1. SnGe4S2Se3 (R3m): DFT (PBE) ΔH$_f$ -0.29 eV atom⁻¹
2. Cs$_2$PbGeI$_6$ (Fm-3m, No. 225), ε$_{biax}$ = +3% in the (001) plane: DFT (PBEsol) calculated E$_g$ 0.83 eV
3. WSO$_6$, sheet: DFT (PBEsol) mean nearest-neighbour distance 1.717 Å, vertical height h between the lowest and highest atoms 6.866 Å, lattice parameter a 3.547 Å, cell length b 3.550 Å, average S-site bond length (first coordination sphere) 1.419 Å
4. SrAl2TiO6 (P4/mmm): MACE-MPA-0 (machine-learned potential) bulk modulus 184 GPa
5. NaAlSi$_2$O$_6$ jadeite, ε$_{biax}$ = -1.5% in the (001) plane: DFT (PBE) mean atomic volume 10.2 Å3/atom [experiment: unstrained NaAlSi2O6 (C2/c): volume 10.02 Å³/atom (2 K, diffraction)]
6. FePtNi (P3m1, No. 156), ε$_{biax}$ = -1% in the (0001) plane: EAM (force field) mean atomic volume 12.0 Å3/atom
7. Ag$_3$Cu$_3$Sn$_2$ (Pm, No. 6), ε$_{biax}$ = -1% in the (001) plane: PBE+D3 density of states within about 0.2 eV of the Fermi energy 0.246 states/eV per atom
8. pilsenite (Bi$_4$Te$_3$): PBE+D3(BJ) ΔH$_f$ -0.17 eV atom⁻¹
9. cubic cesium tin bromide: DFT (PBEsol) calculated E$_g$ 0.60 eV
10. HfMo$_2$N$_3$ (P6$_3$/mmc, No. 194), ε$_{biax}$ = +1% in the (11-20) plane: r2SCAN+rVV10 density of states within about 0.4 eV of the Fermi energy 0.333 states/eV per atom
11. Sr$_2$OI$_2$ (Ibam, No. 72), ε$_{biax}$ = +1% in the (100) plane: DFT (PBE) lattice parameter a 7.612 Å, cell length b 13.17 Å, c 6.608 Å, D$_{calc}$ 4.462 g/cm3, mean nearest-neighbour distance 2.817 Å, shortest Sr–neighbor distance in the first coordination shell 2.402 Å [experiment: Sr2OI2 (Ibam): a = 7.452, b = 12.983, c = 6.492 Å (re-indexing of a published X-ray powder pattern, on the paper's own axes)]
12. In8TeSSe6 (Cm), -0.8% biaxial strain in the (100) plane: r2SCAN+D3(BJ) mean atomic volume 29.7 Å3/atom
13. Ti3NiSi4 (Pmc21): rSCAN density of states within about 0.4 eV of the Fermi energy 0.502 states/eV per atom
14. PtCu$_2$ (Immm, No. 71): DFT-LDA ΔH$_f$ -0.11 eV atom⁻¹
15. ZnSnO3 (C2/m), +1% uniaxial strain along [010]: DFT (PBEsol) ΔE vs. the undeformed cell 0.780 meV atom⁻¹, uniaxial stress (tension positive) 2.170 GPa
16. V2SSe3 (P3m1): PBE+D3(BJ) ΔH$_f$ -0.76 eV atom⁻¹